Computed values

DFT (PBEsol) gives SiSn (space group P63mc) an arithmetic mean of the Voigt and Reuss shear moduli of 38.47 GPa, a Young's modulus E in the Hill approximation of 95.72 GPa, an elastic constant C11 of 119.7 GPa, an elastic constant C12 of 38.61 GPa, an elastic constant C13 of 26.75 GPa and an elastic constant C33 of 137.2 GPa.
DFT (PBEsol) gives CdZnS2 (space group P3m1) an arithmetic mean of the Voigt and Reuss shear moduli of 23.35 GPa, a Young's modulus E in the Hill approximation of 62.81 GPa, an elastic constant C11 of 95.70 GPa, an elastic constant C12 of 51.79 GPa and an elastic constant C13 of 47.00 GPa.
PW91 gives Hg2SSe (space group R3m) (on the lattice of Cd2SSe) an arithmetic mean of the Voigt and Reuss shear moduli of 10.00 GPa, a Young's modulus E in the Hill approximation of 28.43 GPa, an elastic constant C33 of 85.72 GPa, an elastic constant C44 of 8.32 GPa, a transverse elastic wave velocity in the polycrystal of 1.146 km/s and an elastic Debye temperature θD of 127.7 K.
PBE+D3(BJ) gives HfSSe (space group P3m1) an arithmetic mean of the Voigt and Reuss shear moduli of 27.14 GPa, a Young's modulus E in the Hill approximation of 65.61 GPa, an elastic constant C11 of 130.6 GPa, an elastic constant C12 of 24.81 GPa and an elastic constant C13 of 8.39 GPa.
MACE-MPA-0+D3(BJ) (machine-learned potential) predicts that GaAlN2 (space group Pmn21) has an arithmetic mean of the Voigt and Reuss shear moduli of 107.7 GPa, a Young's modulus E in the Hill approximation of 269.9 GPa, a Poisson's ratio νH in the Hill approximation of 0.253, a HV (empirical estimate) of 16.27 GPa, a longitudinal sound velocity vl (polycrystalline) of 8.281 km/s and a transverse elastic wave velocity in the polycrystal of 4.764 km/s.
MACE-MPA-0 (machine-learned potential) predicts that MgCo4O5 (space group R3m) has an arithmetic mean of the Voigt and Reuss shear moduli of 43.36 GPa, a Young's modulus E in the Hill approximation of 118.1 GPa, an elastic constant C11 of 218.4 GPa, an elastic constant C12 of 117.8 GPa, an elastic constant C13 of 96.30 GPa and an elastic constant C33 of 224.0 GPa.
PET-OMAD-S (machine-learned potential) gives Au4Ag (space group C2/m) an arithmetic mean of the Voigt and Reuss shear moduli of 25.54 GPa and a Young's modulus E in the Hill approximation of 72.42 GPa.
SevenNet-0 (machine-learned potential) gives ZrVRuSi2 (space group I-4m2) an arithmetic mean of the Voigt and Reuss shear moduli of 28.70 GPa, a Young's modulus E in the Hill approximation of 81.76 GPa, an elastic constant C11 of 183.4 GPa, an elastic constant C12 of 175.9 GPa, an elastic constant C13 of 162.1 GPa and an elastic constant C33 of 270.4 GPa.
PET-OMAD-S (machine-learned potential) predicts that SiC (space group R-3m) has an arithmetic mean of the Voigt and Reuss shear moduli of 154.1 GPa, a Young's modulus E in the Hill approximation of 366.2 GPa, an elastic constant C11 of 451.6 GPa, an elastic constant C12 of 93.71 GPa, an elastic constant C13 of 38.06 GPa and an elastic constant C33 of 518.5 GPa. When SiC (hexagonal, P63mc) is measured, the Young's modulus is 400 GPa. When SiC (phase not stated) is measured, the shear modulus is 168 GPa (298 K).
DFT (PBE) predicts that wurtzite InN (space group P63mc) has an arithmetic mean of the Voigt and Reuss shear moduli of 53.24 GPa, a Young's modulus E in the Hill approximation of 139.3 GPa, an elastic constant C11 of 199.7 GPa, an elastic constant C12 of 92.38 GPa, an elastic constant C13 of 75.58 GPa and an elastic constant C33 of 205.5 GPa. Measurements on InN (P63mc) find a C12 of 104 GPa (wurtzite, 300 K). Measurements on InN (P63mc) find a C11 of 225 GPa (film, grazing-incidence inelastic x-ray scattering), a C13 of 108 GPa (film, grazing-incidence inelastic x-ray scattering) and a C33 of 265 GPa (film, grazing-incidence inelastic x-ray scattering).
DFT (LDA) gives GaAlNP (space group P3m1) (remark: doubtful) an arithmetic mean of the Voigt and Reuss shear moduli of 59.60 GPa, a Young's modulus E in the Hill approximation of 153.7 GPa, an elastic constant C11 of 197.3 GPa, an elastic constant C12 of 91.37 GPa, an elastic constant C13 of 67.96 GPa and an elastic constant C33 of 249.3 GPa.
DFT (r2SCAN) gives diamond cubic Si an arithmetic mean of the Voigt and Reuss shear moduli of 69.36 GPa, a Young's modulus E in the Hill approximation of 168.2 GPa, an elastic constant C11 of 168.8 GPa, an elastic constant C12 of 61.84 GPa and an elastic constant C44 of 82.51 GPa. As measured, Si (Fd-3m) has a shear modulus of 64.1 GPa, a Young's modulus of 161 GPa (polycrystal, polysilicon), a C11 of 167.5 GPa (diamond), a C12 of 63.94 GPa (cubic, single crystal, 298 K) and a C44 of 79.5 GPa (diamond cubic, single crystal, 300 K, picosecond acoustics phonon imaging).
PET-OMat-S (machine-learned potential) gives InAlAsBi (space group Pmm2) an arithmetic mean of the Voigt and Reuss shear moduli of 21.07 GPa, a Young's modulus E in the Hill approximation of 54.39 GPa, a Poisson's ratio νH in the Hill approximation of 0.291, a longitudinal sound velocity vl (polycrystalline) of 3.554 km/s, a transverse elastic wave velocity in the polycrystal of 1.931 km/s and an elastic Debye temperature θD of 203.6 K.
DFT (PBE) gives MgGeO3 (space group Cm) an arithmetic mean of the Voigt and Reuss shear moduli of 53.19 GPa, a Young's modulus E in the Hill approximation of 137.0 GPa, a Poisson's ratio νH in the Hill approximation of 0.288, a longitudinal sound velocity vl (polycrystalline) of 6.452 km/s, a transverse elastic wave velocity in the polycrystal of 3.523 km/s and an elastic Debye temperature θD of 522.3 K. Experiment gives MgGeO3 (ilmenite structure, R-3) a longitudinal speed of sound of 7.97 km/s (polycrystal) and a transverse speed of sound of 4.21 km/s (polycrystal).
EAM (force field) gives TiWAl6 (space group Cmmm) (remark: doubtful: it relaxed to a cell whose proportions differ from the given one's by over 8%) an arithmetic mean of the Voigt and Reuss shear moduli of 27.26 GPa, a Young's modulus E in the Hill approximation of 74.42 GPa, a Poisson's ratio νH in the Hill approximation of 0.365, a longitudinal sound velocity vl (polycrystalline) of 5.131 km/s, a transverse elastic wave velocity in the polycrystal of 2.365 km/s and an elastic Debye temperature θD of 309.9 K.
non-SCC DFTB (tight binding) predicts that β-Si3N4 (started as P63/m) has an arithmetic mean of the Voigt and Reuss shear moduli of 106.3 GPa, a Young's modulus E in the Hill approximation of 286.6 GPa, an elastic constant C11 of 457.5 GPa, an elastic constant C12 of 275.1 GPa, an elastic constant C13 of 188.5 GPa and an elastic constant C33 of 622.8 GPa. When it is measured, the shear modulus is 122 GPa (ceramic, 298 K, hot-pressed with Y2O3 sintering aid), the Young's modulus is 310 GPa (ceramic, hot-pressed, Si3N4 > 95%), the C11 is 433 GPa (single crystal, Brillouin scattering), the C12 is 195 GPa (single crystal, Brillouin scattering), the C13 is 127 GPa (single crystal, Brillouin scattering) and the C33 is 574 GPa (β, single crystal).